DFT results

GGA-PBEsol run on hafnium titanate (C2/m) finished: ΔE_f = -3.36 eV atom⁻¹ [experimental value: HfTiO4 (orthorhombic alpha-PbO2 type, disordered, Pbcn): formation enthalpy -2034 kJ/mol (powder, 298 K, oxide-melt solution calorimetry with tabulated oxide enthalpies)]
r²SCAN run on ZnGeO3 (C2/c) (remark: doubtful: it includes the strain energy of another functional's geometry) finished: ΔE_f = -1.73 eV atom⁻¹
GGA-PBE run on lautite (CuAsS) (Pnma) (remark: doubtful: it includes the strain energy of another functional's geometry) finished: ΔE_f = -0.17 eV atom⁻¹ [experimental value: formation enthalpy -64.11 kJ/mol (298 K, EMF with Cu+ solid electrolyte)]
GGA-PBE run on Cs2TiBrI5 (I4mm) (remark: doubtful: it includes the strain energy of another functional's geometry) finished: ΔE_f = -1.28 eV atom⁻¹
GGA-PBE run on W2MoSi6 (C222) finished: ΔE_f = -0.32 eV atom⁻¹
LDA run on NiTeSe (P3m1) finished: ΔE_f = -0.22 eV atom⁻¹
GGA-PBE run on Sn3PtS3Se3Te2 (Pm) (remark: doubtful: it includes the strain energy of another functional's geometry) finished: ΔE_f = -0.25 eV atom⁻¹
PET-OMAD-S (machine-learned potential) run on ZrNb2 (Fmmm) finished: ΔE_f = 0.06 eV atom⁻¹
r2SCAN+rVV10 run on HfTiN2 (P4/mmm) (remark: doubtful: it includes the strain energy of another functional's geometry) finished: ΔE_f = -2.05 eV atom⁻¹
LDA run on YGaAlN3 (Cm) (remark: doubtful: it includes the strain energy of another functional's geometry) finished: ΔE_f = -1.36 eV atom⁻¹
r²SCAN run on MoSTe (R3m) (remark: doubtful: it includes the strain energy of another functional's geometry) finished: ΔE_f = -0.59 eV atom⁻¹
GGA-PBE run on Nb2SiC (P4/mmm) finished: ΔE_f = -0.01 eV atom⁻¹
optB88-vdW run on Co4C (Pm-3m) (remark: doubtful: it includes the strain energy of another functional's geometry) finished: ΔE_f = 0.20 eV atom⁻¹
PET-OMAD-S (machine-learned potential) run on In4GaSb5 (Imm2) finished: ΔE_f = -0.08 eV atom⁻¹
PBE+D3(BJ) run on Hf2ZrSe5Te (Cm) finished: ΔE_f = -1.25 eV atom⁻¹
vdW-DF-cx run on Ge4SSe3 (Pm) (remark: doubtful: it includes the strain energy of another functional's geometry) finished: ΔE_f = -0.33 eV atom⁻¹